Computed values

- monoclinic GaAl<sub>3</sub>N<sub>4</sub> [Pm], -3% uniaxial strain along [100]: PBE0@PBE calculated band gap 5.4 eV; vs experiment: Al0.75Ga0.25N (alloy, wurtzite, P63mc): band gap 5.25 eV (film, 300 K, deep-UV photoluminescence)
- orthorhombic Mg<sub>3</sub>Cd<sub>2</sub>O<sub>5</sub> [Immm], +3% biaxial strain in the (001) plane, other dimensions held: PBE0+D3(BJ) (remark: doubtful: the step to a band edge, which was taken from another method's bands, may not hold here) calculated band gap 3.4 eV
- tetragonal LuMn<sub>4</sub>Al<sub>8</sub> [I4/mmm]: PBEsol calculated band gap 0.0 eV
- rhombohedral KLiTa<sub>2</sub>O<sub>6</sub> [R32], at 4 GPa: HSE06@PBE calculated band gap 4.5 eV
- vacancy-ordered double perovskite Rb<sub>2</sub>SnCl<sub>6</sub>: HSE06@PBE calculated band gap 3.8 eV; vs experiment: optical gap 4.42 eV (powder, diffuse reflectance)
- monoclinic Bi<sub>5</sub>SbSe<sub>4</sub>Te<sub>5</sub> [Cm], +1.2% biaxial strain in the (001) plane: HSE06@PBE calculated band gap 0.3 eV
- InAlAsSb [Pmm2]: GW (G0W0 from PBE) calculated band gap 0.6 eV
- MgSnSeTe [Ima2]: LDA calculated band gap 0.3 eV
- cubic double perovskite Ba<sub>2</sub>ScTaO<sub>6</sub>: HSEsol calculated band gap 4.6 eV; vs experiment: band gap 4.66 eV (powder, diffuse reflectance)
- trigonal Ba<sub>2</sub>LaTi<sub>3</sub>O<sub>9</sub> [P-3m1]: LDA calculated band gap 0.0 eV
- tetragonal perovskite PbTiO<sub>3</sub>, +1.6% uniaxial strain along [001], other dimensions held: PBE0 calculated band gap 4.0 eV
- Cs2RbGe3I9 [P-3m1], on the lattice of Cs2RbSn3I9: LDA calculated band gap 0.7 eV
- SnSiGe2 [Pmm2]: r2SCAN0 (remark: doubtful: the step to a band edge, which was taken from another method's bands, may not hold here) calculated band gap 1.3 eV
- orthorhombic TiTaNbCo<sub>9</sub> [Amm2], +2% uniaxial strain along [100]: TPSS calculated band gap 0.0 eV
- tetragonal HfVO<sub>4</sub> [P-4m2], at 3 GPa: PBEsol calculated band gap 0.0 eV
- tetragonal InAl<sub>2</sub>P<sub>3</sub> [I-4m2]: PBE0@PBE calculated band gap 2.9 eV
- tetragonal Na<sub>2</sub>HgI<sub>4</sub> [I-4], +1% biaxial strain in the (001) plane: HSE06@PBE calculated band gap 3.2 eV
- hexagonal SnSSe [P6<sub>3</sub>mc]: PBE calculated band gap 0.6 eV; vs experiment: SnSSe (alloy, P-3m1): band gap 1.59 eV (nanostructure, diffuse reflectance)
- trigonal Ti<sub>2</sub>NbN<sub>3</sub> [P-3m1], +0.75% uniaxial strain along [0001]: BLYP calculated band gap 0.0 eV
- Cd5HgS6 [P3m1]: PBE calculated band gap 0.7 eV
- hexagonal YGa<sub>2</sub> [P6/mmm], +1.5% uniaxial strain along [0001]: LAK calculated band gap 0.0 eV; vs experiment: unstrained YGa2 (C32, P6/mmm): band gap 0 eV (a metal, no gap)
- monoclinic Ge<sub>15</sub>Si [Pm], at 1 GPa: WC calculated band gap 0.0 eV
- trigonal Mg<sub>2</sub>STe [P3m1], -1% biaxial strain in the (11-20) plane: PBE0@PBE calculated band gap 3.0 eV
- monoclinic W<sub>4</sub>SSe<sub>7</sub> [Pm], +1.2% shear strain between [010] and [001]: HSE06@PBE calculated band gap 1.3 eV